DFT results

Calculations on MnFeNi₆ in P4/mmm with MS2 yield a density of states within about 0.2 eV of the Fermi level of 0.411 states/eV per atom, a spin polarisation near the Fermi level of -22.97 % and a largest spin moment on one atom of 3.531 μB.
With r²SCAN, we obtain for CoAl2 in P-3m1 a density of states within about 0.2 eV of the Fermi level of 0.445 states/eV per atom, a spin polarisation near the Fermi level of -21.77 % and a largest spin moment on one atom of 0.984 μB.
Calculations on RuPdTiSi₆ in P3m1 with GGA-PBE yield a density of states within about 0.2 eV of the Fermi level of 0.460 states/eV per atom.
With GGA-PBE, we obtain for TiVMoC2 in R3m a density of states within about 0.2 eV of the Fermi level of 0.420 states/eV per atom, a Drude plasma energy (mean over directions) of 4.056 eV, a Drude plasma energy (in the basal plane) of 4.054 eV, a Drude plasma energy (along c) of 4.059 eV, a resistivity times mean free path, ρλ (mean over directions) of 13.98 10⁻¹⁶ Ω m² and a resistivity times mean free path, ρλ (in the basal plane) of 14.21 10⁻¹⁶ Ω m².
With LDA, we obtain for Nb₄AsP₃ in Cm (remark: doubtful) a density of states within about 0.2 eV of the Fermi level of 0.166 states/eV per atom.
Calculations on HfTaC₂ in P4/mmm with PW91 yield a density of states within about 0.2 eV of the Fermi level of 0.274 states/eV per atom and a mean Fermi velocity of 7.810 10⁵ m/s.
Calculations on Fe₂CoNi in Cm with GGA-PBE yield a density of states within about 0.2 eV of the Fermi level of 0.899 states/eV per atom, a mean Fermi velocity of 2.648 10⁵ m/s, a spin polarisation near the Fermi level of -62.59 % and a largest spin moment on one atom of 2.588 μB.
With GGA-PBEsol, we obtain for Hf₂WTi₂C₅ in R3m a density of states within about 0.2 eV of the Fermi level of 0.231 states/eV per atom.
Calculations on VTiO₃ in Pm3̄m (at 4 GPa) with SCAN yield a density of states within about 0.2 eV of the Fermi level of 0.621 states/eV per atom, a spin polarisation near the Fermi level of 99.88 % and a largest spin moment on one atom of 2.646 μB.
Calculations on Ru₃Ir in P3̄m1 ((112̄0) biaxial strain, ε_∥ = +2%, ε_⊥ = 0) with r²SCAN yield a density of states within about 0.2 eV of the Fermi level of 0.863 states/eV per atom, an energy relative to the unstrained cell of 27.11 meV/atom and a mean in-plane stress, positive in tension of 15.26 GPa.
Calculations on Ag₅InSnSb in Pmm2 (-3% isotropic strain within the (001) plane) with PW91 yield a density of states within about 0.2 eV of the Fermi level of 0.317 states/eV per atom, an energy relative to the unstrained cell of 2.254 meV/atom and a mean in-plane stress, positive in tension of -0.394 GPa.
With r²SCAN, we obtain for TaSnSi in P3₂12 a density of states within about 0.2 eV of the Fermi level of 0.398 states/eV per atom.
With GGA-PBE, we obtain for NbMo₂Se₄ in C2/m (+3% strain applied along the [001] axis) a density of states within about 0.2 eV of the Fermi level of 0.521 states/eV per atom, an energy relative to the unstrained cell of 5.709 meV/atom and a uniaxial stress, positive in tension of 3.218 GPa.
With LDA, we obtain for TiAgCoAl in Pmmm a density of states within about 0.2 eV of the Fermi level of 0.891 states/eV per atom and a mean Fermi velocity of 3.092 10⁵ m/s.
Calculations on Hf₉Zr in P6̄m2 with r²SCAN yield a density of states within about 0.2 eV of the Fermi level of 0.630 states/eV per atom.
With LDA, we obtain for Sn₄C₃Ge in R3m ((0001) biaxial strain, ε_∥ = +2.4%, ε_⊥ = 0) a density of states within about 0.2 eV of the Fermi level of 0.121 states/eV per atom and a mean in-plane stress, positive in tension of 5.131 GPa.
Calculations on CaMnBi₂ in P4/nmm with PW91 (remark: not the ground state) yield a density of states within about 0.2 eV of the Fermi level of 0.665 states/eV per atom, a spin polarisation near the Fermi level of -9.92 % and a largest spin moment on one atom of 3.420 μB. As measured, it has an ordered moment of 3.73 μB (for Mn, 10 K, neutron powder diffraction).
With GGA-PBEsol, we obtain for Mn₂FeNi₃ in Pmmm (sheared by +6.75% between the [010] and [100] axes) (remark: doubtful) a density of states within about 0.2 eV of the Fermi level of 0.990 states/eV per atom.
With LDA, we obtain for AlV in P6̄m2 a density of states within about 0.2 eV of the Fermi level of 0.685 states/eV per atom.
With r²SCAN, we obtain for LuHg in Pm3̄m (cell parameters taken from LuAu) a density of states within about 0.2 eV of the Fermi level of 0.565 states/eV per atom and a mean Fermi velocity of 6.119 10⁵ m/s.
Calculations on MgIrP₂ in R3m with optB88-vdW yield a density of states within about 0.2 eV of the Fermi level of 0.499 states/eV per atom and a mean Fermi velocity of 4.936 10⁵ m/s.
Calculations on MoMn in Cmmm with LDA yield a density of states within about 0.2 eV of the Fermi level of 1.138 states/eV per atom, a mean Fermi velocity of 4.039 10⁵ m/s, a spin polarisation near the Fermi level of 37.94 % and a largest spin moment on one atom of 1.198 μB.
With r²SCAN, we obtain for CoNiCuAl in F4̄3m (remark: not the ground state) a density of states within about 0.2 eV of the Fermi level of 0.737 states/eV per atom, a mean Fermi velocity of 4.490 10⁵ m/s, a spin polarisation near the Fermi level of -54.28 % and a largest spin moment on one atom of 1.643 μB.
Calculations on WMo₃ in P4/mmm with revTPSS yield a density of states within about 0.2 eV of the Fermi level of 0.533 states/eV per atom and a mean Fermi velocity of 5.026 10⁵ m/s.
Calculations on CuGaTe₂ in R3m (cell parameters taken from CuAlTe₂) with RPBE yield a density of states within about 0.2 eV of the Fermi level of 0.174 states/eV per atom and a mean Fermi velocity of 4.122 10⁵ m/s.
Calculations on Ba2ZrMoO6 in Fm-3m (-3.6% uniaxial strain along [111]) with GGA-PBEsol yield a density of states within about 0.2 eV of the Fermi level of 0.367 states/eV per atom, a spin polarisation near the Fermi level of 19.19 %, an energy relative to the unstrained cell of 12.71 meV/atom and a uniaxial stress, positive in tension of -8.009 GPa.
With vdW-DF, we obtain for VCrSi₂ in P2₁ a density of states within about 0.2 eV of the Fermi level of 0.798 states/eV per atom, a shear modulus (Hill average) of 89.69 GPa and a Young's modulus (Hill average) of 228.0 GPa.
Calculations on RuPt in P6̄m2 (+3% isotropic strain within the (112̄0) plane) with LDA yield a density of states within about 0.2 eV of the Fermi level of 1.525 states/eV per atom and a mean Fermi velocity of 3.414 10⁵ m/s.
Calculations on MoCrS₆ in Fm3̄m with GGA-PBE yield a density of states within about 0.2 eV of the Fermi level of 0.880 states/eV per atom, a spin polarisation near the Fermi level of 21.53 % and a largest spin moment on one atom of 1.379 μB.
Calculations on Cu3Pt in Pm-3m with GGA-PBE yield a density of states within about 0.2 eV of the Fermi level of 0.428 states/eV per atom, a shear modulus (Hill average) of 53.69 GPa, a Young's modulus (Hill average) of 145.3 GPa, an elastic constant C11 of 203.7 GPa, an elastic constant C12 of 145.2 GPa and an elastic constant C44 of 80.59 GPa.
Calculations on Ag₃Au₃Sn₂ in R3m with r²SCAN yield a density of states within about 0.2 eV of the Fermi level of 0.256 states/eV per atom.
With GGA-PBE, we obtain for Y₂ScNb in Pmm2 a density of states within about 0.2 eV of the Fermi level of 1.165 states/eV per atom and a mean Fermi velocity of 2.280 10⁵ m/s.